At the DFT (PBEsol) level, rhombohedral Ca4PdS6 in R-3c (remark: without LO-TO splitting) shows a highest-frequency Γ mode without LO–TO splitting of 293 cm⁻¹.
At the DFT (PBEsol) level, cubic VCu7 in Fm-3m (remark: without LO-TO splitting) shows a highest-frequency Γ mode without LO–TO splitting of 285 cm⁻¹.
According to rVV10, triclinic NiTa2Cl12 in P-1 (under uniaxial strain of -3.6% in the [100] direction, other dimensions fixed) has a magnetic moment per atom of 0.1 μB per atom.
According to DFT (PBEsol), trigonal Ba3Fe2SnO9 in P-3m1 has a magnetic moment per atom of 0.5 μB per atom.
At the hybrid DFT (HSE06) level, triclinic Cu3As2O8 in P-1 (-0.75% uniaxial strain parallel to [100]) (remark: not the ground state) shows a maximum local spin moment of 0.788 μ_B, an elastic strain energy of 0.201 meV/atom and a uniaxial stress σ (positive in tension) of -0.686 GPa.
At the DFT (r2SCAN) level, GaAl2P3 in Cc (+1% uniaxial strain along [100]) shows a cell volume per atom of 21 Å^3/atom.
According to DFT (r2SCAN), Ta5Se4 in I4/m has a single-crystal elastic constant C33 of 243.7 GPa, a single-crystal elastic constant C44 of 82.44 GPa, a νH of 0.319, a longitudinal sound velocity vl (polycrystalline) of 4.256 km s⁻¹, a polycrystalline transverse sound velocity of 2.194 km s⁻¹ and an elastic Debye temperature θD of 276.4 K.
At the TM level, tetragonal HfZrCo2Pd2Zn2 in P-4m2 shows an electronic DOS in a window of about ±0.2 eV centered on the Fermi energy of 0.626 states/eV per atom.
At the hybrid DFT (HSE06) level, orthorhombic CaZrO3 in Pnma (8 GPa) shows a cell volume per atom of 12 Å^3/atom. Measurements on CaZrO3 (Pnma) at ambient pressure find a volume of 12.87 Å³/atom (diffraction).
According to DFT (PBEsol), orthorhombic InGaPAs in Pmm2 (+0.8% isotropic strain within the (001) plane) (remark: doubtful: the gap is so narrow that the bands may be inverted) has a me* of 0.03 m_0.
At the SCAN+rVV10 level, orthorhombic Ga2AlN2P in Imm2 shows a cell volume per atom of 14 Å^3/atom.
At the DFT (r2SCAN) level, W3MoO12 in I4mm (at 6 GPa) shows a cell volume per atom of 14 Å^3/atom.
At the GFN1-xTB (tight binding) level, ZrWS3Se in Pm (remark: doubtful: it relaxed to a cell whose proportions differ from the given one's by over 8%) shows an electronic DOS in a window of about ±0.2 eV centered on the Fermi energy of 0.876 states/eV per atom.
At the HSE06+D3 level, orthorhombic SO2 in Aea2 (2 GPa) shows a lattice parameter a of 5.803 Å, a b lattice parameter of 5.673 Å, a c of 5.843 Å, a theoretical density of 2.212 g/cc, a mean nearest-neighbour distance of 1.423 Å and a shortest center-to-vertex distance in the S coordination polyhedron of 1.423 Å. In the lab, SO2 (Aea2) shows a = 6.07, b = 5.94, c = 6.14 Å (143 K, diffraction, on the paper's own axes). In the lab, SO2 (phase not stated) at ambient pressure shows a density of 1.9 g/cm³.
At the hybrid DFT (HSE06) level, rock-salt ZnS in Fm-3m shows a cell volume per atom of 16 Å^3/atom. As measured, ZnS (8-layer polytype, P63mc) has a volume of 19.71 Å³/atom (diffraction).
According to TASK, stannite-type Cu2ZnSiTe4 (-3% uniaxial strain parallel to [110]) has a calculated band-gap energy of 0.8 eV. As measured, unstrained Cu2ZnSiTe4 (tetragonal, I-42m) has a band gap of 1.47 eV.